| Compound | Symmetry | Theory | Result | measured |
|---|---|---|---|---|
| boron arsenate (BAsO4) | C2221, no. 20 | HSE06 | calculated direct gap Eg^dir 6.48 eV; volumetric mass density 3.66 g/cm³; ΔE vs. competing phases 22 meV atom⁻¹ | BAsO4 (tetragonal, I-4): density 3.64 g/cm³ (298 K) |
| TaSiCl8 | Pm, no. 6 | HSE06 | calculated direct gap Eg^dir 2.30 eV | - |
| Na2FeH5 | Cm, no. 8 | HSE06 | calculated direct gap Eg^dir 2.63 eV | - |
| NaLiSe | Pnma, no. 62 | r2SCANh | calculated direct gap Eg^dir 3.82 eV; volumetric mass density 3.10 g/cm³; ΔE vs. competing phases -12 meV atom⁻¹ | - |
| Gd2Ge2WSiO12 | C2, no. 5 | PBE+U | calculated direct gap Eg^dir 3.01 eV | - |
| Ba2MnO3 | C2221, no. 20 | r2SCANh | calculated direct gap Eg^dir 3.09 eV; volumetric mass density 5.97 g/cm³ | - |
| Cs3InSn4 | Pmn21, no. 31 | HSE06 | calculated direct gap Eg^dir 1.29 eV | - |
| NaInSn2 | P212121, no. 19 | HSE06 | calculated direct gap Eg^dir 0.70 eV | - |
| hafnium(IV) sulfide (HfS2) | P-3m1, no. 164 | HSE06 | calculated direct gap Eg^dir 2.87 eV | - |
| triiodoborane (BI3) | P63/m, no. 176 | HSE06 | calculated direct gap Eg^dir 3.73 eV | - |
| CsSnIO6 | P312, no. 149 | r2SCAN | calculated direct gap Eg^dir 3.20 eV | - |
| NaCa2InS4 | Cmmm, no. 65 | HSEsol | calculated direct gap Eg^dir 2.50 eV; volumetric mass density 3.33 g/cm³ | - |
| BaZnO2 | P63/mmc | HSE06 | calculated direct gap Eg^dir 4.36 eV | - |
| K2CoTe2 | Ibam | HSE06 | calculated direct gap Eg^dir 2.92 eV | - |
| Ag2HgP2 | Cmcm, no. 63 | HSE06 | calculated direct gap Eg^dir 0.61 eV | - |
| AlSi4C4N | I-4, no. 82 | r2SCANh | calculated direct gap Eg^dir 2.84 eV; volumetric mass density 3.24 g/cm³; ΔE vs. competing phases 148 meV atom⁻¹ | - |
| La2MgBe2O6 | R-3m, no. 166 | HSE06 | calculated direct gap Eg^dir 4.82 eV | - |
| K3Ra2BaSb3 | Imm2, no. 44 | HSE06 | calculated direct gap Eg^dir 1.60 eV | - |
| ordered Hg0.8Cd0.2O | C2, no. 5 | HSE06 | calculated direct gap Eg^dir 2.26 eV | - |
| magnesium aluminium hydride (MgAl2H8) | P2, no. 3 | HSE06 | calculated direct gap Eg^dir 3.43 eV | - |
| 2H-CdI2 | P-3m1 | HSEsol | calculated direct gap Eg^dir 3.61 eV; calculated electronic band gap Eg with SOC included 2.95 eV; volumetric mass density 5.57 g/cm³ | band gap 3.48 eV (an indirect gap, at 77 K, by optical absorption, on a single crystal), density 5.67 g/cm³ (α (C6)); CdI2 (P63mc): smallest direct gap 3.8 eV (at an unstated temperature, by optical reflectivity, on a single crystal) |
| Cs2LiScF6 | Fm-3m | HSE06 | calculated direct gap Eg^dir 9.15 eV | - |
| NaLuHgF6 | P-1, no. 2 | PBE0 | calculated direct gap Eg^dir 6.07 eV; calculated electronic band gap Eg with SOC included 5.87 eV; volumetric mass density 7.67 g/cm³; ΔE vs. competing phases 4 meV atom⁻¹ | - |
| Mn2ZrW2I14 | C2, no. 5 | r2SCAN+U+rVV10 | calculated direct gap Eg^dir 1.79 eV | - |
| famatinite Cu3SbS4 | - | HSE06 | calculated direct gap Eg^dir 0.83 eV; calculated electronic band gap Eg with SOC included 0.81 eV; volumetric mass density 4.64 g/cm³ | band gap 0.74 eV (famatinite, 298 K), density 4.52 g/cm³ (famatinite, given as specific gravity) |
| BaCaPb | F-43m | HSE06 | calculated direct gap Eg^dir 0.82 eV; volumetric mass density 4.82 g/cm³ | - |
| Ba4NI4F | I222 | HSE06 | calculated direct gap Eg^dir 2.63 eV | - |
| Pb2ZnTeO6 | R3, no. 146 | r2SCANh | calculated direct gap Eg^dir 3.34 eV; volumetric mass density 9.07 g/cm³; ΔE vs. competing phases 32 meV atom⁻¹ | - |
| Ba2AsI2 | C2/m, no. 12 | HSE06 | calculated direct gap Eg^dir 1.45 eV | - |
| rubidium hexafluorohafnate(IV) (Rb2HfF6) | I4/m, no. 87 | HSE06 | calculated direct gap Eg^dir 8.78 eV; volumetric mass density 3.64 g/cm³; ΔE vs. competing phases 21 meV atom⁻¹ | - |
| NiAs2O6 | P-31m, no. 162 | r2SCAN+U | calculated direct gap Eg^dir 3.76 eV | - |
| Lu3TaO4N2 | P1 | HSE06 | calculated direct gap Eg^dir 4.44 eV | - |